Cd4Se6Si (Cc) by r²SCAN+rVV10 => volume per atom 26 Å³ per atom [expt.: volume = 25.83 Å³/atom (diffraction)]
Au3BaSn4 (P4/mmm) by r²SCAN+rVV10 => volume per atom 25 Å³ per atom
AsLa5S4 (I4/mmm) by r2SCAN => volume per atom 26 Å³ per atom
Ce3O14Th4 (C2/m) by r²SCAN+rVV10 => volume per atom 14 Å³ per atom
BiNa5O5 (C2/m) by r2SCAN => volume per atom 14 Å³ per atom
N4TiW3 (Pm-3m) by r2SCAN => volume per atom 10 Å³ per atom
CoRuSc4 (I422) by r2SCAN => volume per atom 19 Å³ per atom
Ga3Sc3Zn (C2/m) by r2SCAN => volume per atom 19 Å³ per atom
Al2IrSi2 (C2/m) by PBEsol => volume per atom 15 Å³ per atom
Sc2ZrTe4 (C2/m) by r²SCAN+rVV10 => volume per atom 28 Å³ per atom
BiMg2O6V (Pnma) by r2SCAN => volume per atom 13 Å³ per atom
Li2O5Ti2 (Ccc2) by HSE06 => volume per atom 14 Å³ per atom
MnO4V (Imma) by r²SCAN+U+rVV10 => volume per atom 10 Å³ per atom
Al3CZr5 (P63/mcm) by r2SCAN => volume per atom 19 Å³ per atom
HgCd3 (P63/mmc) by r2SCAN => volume per atom 22 Å³ per atom
Ce3Ga (Pm-3m) by r2SCAN => volume per atom 26 Å³ per atom
In2P4Sr3 (Pnnm) by r²SCAN+rVV10 => volume per atom 27 Å³ per atom
Ca10(PO4)6Se (P-3) by r2SCAN => volume per atom 13 Å³ per atom [expt.: volume = 13.04 Å³/atom (diffraction)]
Sc6As5Te (C2/m) by r2SCAN => volume per atom 21 Å³ per atom
Bi2Ge2S5 (P-3m1) by rev-vdW-DF2 => volume per atom 23 Å³ per atom
cinnabar-type HgSe by r2SCAN => volume per atom 28 Å³ per atom [expt.: HgSe (F-43m): volume = 28.15 Å³/atom (diffraction)]
Ge2Se3 (R-3m) by vdW-DF-cx => volume per atom 22 Å³ per atom
Cs2O2Sn (P-1) by r²SCAN+rVV10 => volume per atom 27 Å³ per atom
BiPd2 (I4/mmm) by r2SCAN => volume per atom 19 Å³ per atom